Calculated properties

[DFT (r2SCAN)] rock salt rubidium bromide (space group Fm-3m, no. 225), at a pressure of 1 GPa: length of lattice vector a = 6.788 Å, mass density = 3.512 g/cm^3, average nearest-neighbour interatomic distance = 3.394 Å, min. Br–1NN distance = 3.394 Å, maximum first-shell bond length around bromine = 3.394 Å, ΔV/V0 = -5.884 %; vs experiment: RbBr (Fm-3m) at ambient pressure: density 3.41 g/cm³; RbBr (NaCl structure, Fm-3m) at ambient pressure: a = 6.868 Å (x-ray diffraction)
[DFT-PBE] ZnHg2Cd2Te5 (space group R3m, no. 160), (0001)-plane biaxial strain: +0.75%: length of lattice vector a = 4.665 Å, lattice parameter c = 56.45 Å, mass density = 6.224 g/cm^3, average nearest-neighbour interatomic distance = 2.821 Å, min. Cd–1NN distance = 2.862 Å, maximum first-shell bond length around cadmium = 2.869 Å
[DFT (LDA)] PdCo3Fe4 (space group Im-3m, no. 229): length of lattice vector a = 5.648 Å, mass density = 9.337 g/cm^3, average nearest-neighbour interatomic distance = 2.446 Å, min. Pd–1NN distance = 2.446 Å, maximum first-shell bond length around palladium = 2.446 Å
[DFT-PBEsol] cubic GeTe (space group Fm-3m): length of lattice vector a = 5.892 Å, mass density = 6.501 g/cm^3, average nearest-neighbour interatomic distance = 2.946 Å; vs experiment: a = 6.012 Å (diffraction), density 6.16 g/cm³ (cubic, 298 K)
[DFT-PBE] CrVSe2 (space group C2/m, no. 12), uniaxial [010] strain of +2.4%: length of lattice vector a = 6.206 Å, b-axis length = 3.959 Å, lattice parameter c = 5.952 Å, mass density = 5.928 g/cm^3, average nearest-neighbour interatomic distance = 2.570 Å, min. Cr–1NN distance = 2.556 Å
[DFT-PBE] W4MoN5 (space group Cm), +1% uniaxial strain along [100]: length of lattice vector a = 12.73 Å, b-axis length = 2.865 Å, lattice parameter c = 5.735 Å, mass density = 14.41 g/cm^3, average nearest-neighbour interatomic distance = 2.177 Å, min. W–1NN distance = 2.147 Å
[DFT-PBEsol] TaNb2C3 (space group P-6m2): length of lattice vector a = 3.685 Å, lattice parameter c = 13.17 Å, mass density = 8.633 g/cm^3, average nearest-neighbour interatomic distance = 2.128 Å, min. Nb–1NN distance = 2.128 Å, maximum first-shell bond length around niobium = 2.203 Å
[DFT (LDA)] In2PAs (space group P-4m2, no. 115): length of lattice vector a = 4.190 Å, lattice parameter c = 11.82 Å, mass density = 5.369 g/cm^3, average nearest-neighbour interatomic distance = 2.557 Å, min. As–1NN distance = 2.593 Å, maximum first-shell bond length around arsenic = 2.593 Å
[DFT-PBE] NiPdPt2Co2 (space group C2/m, no. 12), (001)-plane biaxial strain: -0.5%: length of lattice vector a = 8.242 Å, b-axis length = 3.795 Å, lattice parameter c = 5.319 Å, mass density = 14.00 g/cm^3, average nearest-neighbour interatomic distance = 2.625 Å, min. Pt–1NN distance = 2.630 Å
[DFT-PBE] B3Al2Sb5 (space group I-4m2, no. 119): length of lattice vector a = 3.966 Å, lattice parameter c = 29.01 Å, mass density = 5.060 g/cm^3, average nearest-neighbour interatomic distance = 2.409 Å, min. Al–1NN distance = 2.623 Å, maximum first-shell bond length around aluminum = 2.624 Å
[DFT-PBEsol] Ru2P (space group Pnma), +0.5% biaxial strain in the (001) plane: length of lattice vector a = 5.855 Å, b-axis length = 3.856 Å, lattice parameter c = 6.889 Å, mass density = 9.957 g/cm^3, average nearest-neighbour interatomic distance = 2.268 Å, min. Ru–1NN distance = 2.256 Å; vs experiment: Ru2P (Pnma): a = 5.902, b = 3.859, c = 6.896 Å (diffraction, on the paper's own axes); unstrained Ru2P (Pnma): density 9.855 g/cm³ (x-ray)
[PBE+U] AuGdAsSb (space group P4/nmm, no. 129): length of lattice vector a = 4.235 Å, lattice parameter c = 10.26 Å